Computed values

According to PET-OMAD-S (machine-learned potential), RbScO₂ [P4/nmm] has a single-crystal elastic constant C44 of 23.81 GPa, a Poisson's ratio from the Hill-averaged bulk and shear moduli of 0.279, a polycrystalline longitudinal sound velocity of 5.139 km s⁻¹, a S-wave velocity of the polycrystalline material of 2.843 km s⁻¹ and a ΘD (elastic) of 364.9 K. At the PET-OMat-S (machine-learned potential) level, YInGa₂N₄ [I4̄] shows a single-crystal elastic constant C44 of 74.32 GPa, a Poisson's ratio from the Hill-averaged bulk and shear moduli of 0.327, a polycrystalline longitudinal sound velocity of 5.914 km s⁻¹, a S-wave velocity of the polycrystalline material of 2.996 km s⁻¹ and a ΘD (elastic) of 412.2 K. According to PET-OMAD-S (machine-learned potential), Ga₅PSb₄ [R3m] has a single-crystal elastic constant C44 of 24.25 GPa, a Poisson's ratio from the Hill-averaged bulk and shear moduli of 0.276, a Vickers hardness HV from an empirical formula of 4.143 GPa, a polycrystalline longitudinal sound velocity of 4.061 km s⁻¹, a S-wave velocity of the polycrystalline material of 2.258 km s⁻¹ and a ΘD (elastic) of 250.3 K. At the vdW-DF3-opt2 level, Ba₂CdH₆ [Fm3̄m] shows a single-crystal elastic constant C44 of 26.36 GPa, a Poisson's ratio from the Hill-averaged bulk and shear moduli of 0.224, a polycrystalline longitudinal sound velocity of 3.847 km s⁻¹, a S-wave velocity of the polycrystalline material of 2.295 km s⁻¹ and a ΘD (elastic) of 307.7 K. At the GGA-PBEsol level, In₃Al₃As₂Sb₄ [P3m1] shows a single-crystal elastic constant C44 of 22.72 GPa, a Poisson's ratio from the Hill-averaged bulk and shear moduli of 0.288, a Vickers hardness HV from an empirical formula of 3.830 GPa, a polycrystalline longitudinal sound velocity of 4.146 km s⁻¹, a S-wave velocity of the polycrystalline material of 2.262 km s⁻¹ and a ΘD (elastic) of 242.7 K. At the HSE level, Mn₂GaSi [P4/mmm] (remark: doubtful) shows a single-crystal elastic constant C44 of 12.01 GPa, a Poisson's ratio from the Hill-averaged bulk and shear moduli of 0.306, a polycrystalline longitudinal sound velocity of 4.004 km s⁻¹, a S-wave velocity of the polycrystalline material of 2.115 km s⁻¹ and a ΘD (elastic) of 281.0 K. According to GGA-PBEsol, CuInSnTe4 [I-4] has a single-crystal elastic constant C44 of 20.86 GPa, a Poisson's ratio from the Hill-averaged bulk and shear moduli of 0.253, a polycrystalline longitudinal sound velocity of 2.806 km s⁻¹, a S-wave velocity of the polycrystalline material of 1.615 km s⁻¹ and a ΘD (elastic) of 168.3 K. According to PET-OMat-S (machine-learned potential), RuPdNi2 [P4/mmm] has a single-crystal elastic constant C44 of 124.4 GPa, a Poisson's ratio from the Hill-averaged bulk and shear moduli of 0.326, a polycrystalline longitudinal sound velocity of 5.324 km s⁻¹, a S-wave velocity of the polycrystalline material of 2.708 km s⁻¹ and a ΘD (elastic) of 386.8 K. According to GGA-PBEsol, HfFe₅ [F4̄3m] has a single-crystal elastic constant C44 of 103.1 GPa, a max. atomic spin moment ms of 2.821 μB, a Poisson's ratio from the Hill-averaged bulk and shear moduli of 0.289, a polycrystalline longitudinal sound velocity of 5.558 km s⁻¹, a S-wave velocity of the polycrystalline material of 3.026 km s⁻¹ and a ΘD (elastic) of 432.9 K. According to PET-OMat-S (machine-learned potential), Hf₂ZnNi₃Al₂ [P4̄m2] has a single-crystal elastic constant C44 of 51.27 GPa, a Poisson's ratio from the Hill-averaged bulk and shear moduli of 0.368, a polycrystalline longitudinal sound velocity of 4.644 km s⁻¹, a S-wave velocity of the polycrystalline material of 2.120 km s⁻¹ and a ΘD (elastic) of 291.9 K. According to PET-OMAD-S (machine-learned potential), gallium(III) nitride (GaN) has a single-crystal elastic constant C44 of 87.39 GPa, a Poisson's ratio from the Hill-averaged bulk and shear moduli of 0.263, a Vickers hardness HV from an empirical formula of 15.47 GPa, a polycrystalline longitudinal sound velocity of 7.224 km s⁻¹, a S-wave velocity of the polycrystalline material of 4.095 km s⁻¹ and a ΘD (elastic) of 602.7 K. Measurements on it find a C44 of 105 GPa (wurtzite, single crystal, bulk), a Poisson's ratio of 0.255 (isotropic average of measured elastic constants), a microindentation hardness of 10.2 GPa (wurtzite), a longitudinal speed of sound of 7.799 km/s (single crystal, average of measured single-crystal elastic constants), a transverse speed of sound of 4.44 km/s (from the single-crystal elastic constants) and a Debye temperature of 600 K (wurtzite). According to PET-OMat-S (machine-learned potential), FeCu₂Zn₄ [I4/mmm] has a single-crystal elastic constant C44 of 22.42 GPa, a Poisson's ratio from the Hill-averaged bulk and shear moduli of 0.409, a polycrystalline longitudinal sound velocity of 3.887 km s⁻¹, a S-wave velocity of the polycrystalline material of 1.523 km s⁻¹ and a ΘD (elastic) of 211.6 K. At the PET-OMat-S+D3(BJ) (machine-learned potential) level, Ba₂PtSe [R3̄m] shows a single-crystal elastic constant C44 of 30.59 GPa, a Poisson's ratio from the Hill-averaged bulk and shear moduli of 0.289, a polycrystalline longitudinal sound velocity of 3.146 km s⁻¹, a S-wave velocity of the polycrystalline material of 1.714 km s⁻¹ and a ΘD (elastic) of 175.1 K. According to PET-MAD-S 1.6 (machine-learned potential), RbKSeS [P3m1] has a single-crystal elastic constant C44 of 11.12 GPa, a Poisson's ratio from the Hill-averaged bulk and shear moduli of 0.245, a polycrystalline longitudinal sound velocity of 3.349 km s⁻¹, a S-wave velocity of the polycrystalline material of 1.946 km s⁻¹ and a ΘD (elastic) of 197.3 K. According to SevenNet-l3i5 (machine-learned potential), MgZrPd₂ [P4/mmm] has a single-crystal elastic constant C44 of 32.53 GPa and a Poisson's ratio from the Hill-averaged bulk and shear moduli of 0.426. At the MACE-MPA-0 (machine-learned potential) level, Au₄SrAs₂ [R3̄m] shows a single-crystal elastic constant C44 of 5.19 GPa, a Poisson's ratio from the Hill-averaged bulk and shear moduli of 0.413, a polycrystalline longitudinal sound velocity of 2.421 km s⁻¹, a S-wave velocity of the polycrystalline material of 0.933 km s⁻¹ and a ΘD (elastic) of 113.2 K. At the PET-OMAD-S (machine-learned potential) level, TiCuAl₂ [P4/mmm] shows a single-crystal elastic constant C44 of 81.53 GPa, a Poisson's ratio from the Hill-averaged bulk and shear moduli of 0.261, a polycrystalline longitudinal sound velocity of 6.482 km s⁻¹, a S-wave velocity of the polycrystalline material of 3.685 km s⁻¹ and a ΘD (elastic) of 502.0 K. At the PET-OMat-S (machine-learned potential) level, Ni₅Ag [P4/mmm] shows a single-crystal elastic constant C44 of 93.48 GPa, a Poisson's ratio from the Hill-averaged bulk and shear moduli of 0.326, a polycrystalline longitudinal sound velocity of 5.317 km s⁻¹, a S-wave velocity of the polycrystalline material of 2.702 km s⁻¹ and a ΘD (elastic) of 394.7 K. At the SevenNet-0 (machine-learned potential) level, YNi2Zn [P63/mmc] shows a single-crystal elastic constant C44 of 36.50 GPa, a Poisson's ratio from the Hill-averaged bulk and shear moduli of 0.369, a polycrystalline longitudinal sound velocity of 4.462 km s⁻¹, a S-wave velocity of the polycrystalline material of 2.030 km s⁻¹ and a ΘD (elastic) of 268.8 K. At the PET-OMat-S (machine-learned potential) level, Sc₃Ru₂Ga [P4/mmm] shows a single-crystal elastic constant C44 of 50.36 GPa, a Poisson's ratio from the Hill-averaged bulk and shear moduli of 0.300, a polycrystalline longitudinal sound velocity of 5.267 km s⁻¹, a S-wave velocity of the polycrystalline material of 2.817 km s⁻¹ and a ΘD (elastic) of 361.3 K. At the MACE-MPA-0+D3(BJ) (machine-learned potential) level, Be₂CdHgTe₄ [I4̄] shows a single-crystal elastic constant C44 of 31.83 GPa, a Poisson's ratio from the Hill-averaged bulk and shear moduli of 0.324, a polycrystalline longitudinal sound velocity of 3.596 km s⁻¹, a S-wave velocity of the polycrystalline material of 1.836 km s⁻¹ and a ΘD (elastic) of 202.1 K. According to GGA-PBEsol, LiYPtSn [F-43m] has a single-crystal elastic constant C44 of 75.39 GPa, a Poisson's ratio from the Hill-averaged bulk and shear moduli of 0.269, a polycrystalline longitudinal sound velocity of 4.417 km s⁻¹, a S-wave velocity of the polycrystalline material of 2.482 km s⁻¹ and a ΘD (elastic) of 311.7 K. At the GGA-PBEsol level, In₄Ga₂P₃As₃ [P3m1] shows a single-crystal elastic constant C44 of 28.45 GPa, a Poisson's ratio from the Hill-averaged bulk and shear moduli of 0.285, a Vickers hardness HV from an empirical formula of 4.825 GPa, a polycrystalline longitudinal sound velocity of 4.573 km s⁻¹, a S-wave velocity of the polycrystalline material of 2.507 km s⁻¹ and a ΘD (elastic) of 284.8 K. At the LDA level, MgTiRhTl [F4̄3m] shows a single-crystal elastic constant C44 of 52.57 GPa and a Poisson's ratio from the Hill-averaged bulk and shear moduli of 0.428. According to PET-MAD-S 1.6 (machine-learned potential), MgCd4ZnTe6 [P3m1] has a single-crystal elastic constant C44 of 9.17 GPa, a Poisson's ratio from the Hill-averaged bulk and shear moduli of 0.364, a polycrystalline longitudinal sound velocity of 3.164 km s⁻¹, a S-wave velocity of the polycrystalline material of 1.463 km s⁻¹ and a ΘD (elastic) of 151.7 K. At the MACE-MPA-0 (machine-learned potential) level, Li2Nb2Se3Te [P3m1] shows a single-crystal elastic constant C44 of 41.78 GPa, a Poisson's ratio from the Hill-averaged bulk and shear moduli of 0.231, a polycrystalline longitudinal sound velocity of 4.689 km s⁻¹, a S-wave velocity of the polycrystalline material of 2.772 km s⁻¹ and a ΘD (elastic) of 340.6 K. At the PET-OMAD-S (machine-learned potential) level, PdBaAs [P-6m2] shows a single-crystal elastic constant C44 of 21.97 GPa, a Poisson's ratio from the Hill-averaged bulk and shear moduli of 0.359, a polycrystalline longitudinal sound velocity of 3.518 km s⁻¹, a S-wave velocity of the polycrystalline material of 1.648 km s⁻¹ and a ΘD (elastic) of 187.8 K. According to PET-OMat-S (machine-learned potential), Lu₃MoO₆ [R3̄] has a single-crystal elastic constant C44 of 66.29 GPa, a Poisson's ratio from the Hill-averaged bulk and shear moduli of 0.314, a polycrystalline longitudinal sound velocity of 5.316 km s⁻¹, a S-wave velocity of the polycrystalline material of 2.766 km s⁻¹ and a ΘD (elastic) of 385.9 K. According to r²SCAN, MgScIrNi [F4̄3m] has a single-crystal elastic constant C44 of 77.99 GPa, a Poisson's ratio from the Hill-averaged bulk and shear moduli of 0.331, a polycrystalline longitudinal sound velocity of 4.876 km s⁻¹, a S-wave velocity of the polycrystalline material of 2.451 km s⁻¹ and a ΘD (elastic) of 330.0 K. At the SevenNet-l3i5 (machine-learned potential) level, ScAl₃O₆ [P6̄m2] shows a single-crystal elastic constant C44 of 77.79 GPa, a Poisson's ratio from the Hill-averaged bulk and shear moduli of 0.406, a polycrystalline longitudinal sound velocity of 8.480 km s⁻¹, a S-wave velocity of the polycrystalline material of 3.373 km s⁻¹ and a ΘD (elastic) of 521.1 K. At the r²SCAN level, Cu3Co4Ge2 [P-3m1] (remark: doubtful) shows a single-crystal elastic constant C44 of 58.50 GPa, a Poisson's ratio from the Hill-averaged bulk and shear moduli of 0.331, a polycrystalline longitudinal sound velocity of 5.342 km s⁻¹, a S-wave velocity of the polycrystalline material of 2.684 km s⁻¹ and a ΘD (elastic) of 397.4 K. According to SevenNet-0 (machine-learned potential), Mg₂Sc₂Cu [I4/mmm] has a single-crystal elastic constant C44 of 21.17 GPa, a Poisson's ratio from the Hill-averaged bulk and shear moduli of 0.386, a polycrystalline longitudinal sound velocity of 5.178 km s⁻¹, a S-wave velocity of the polycrystalline material of 2.231 km s⁻¹ and a ΘD (elastic) of 271.1 K.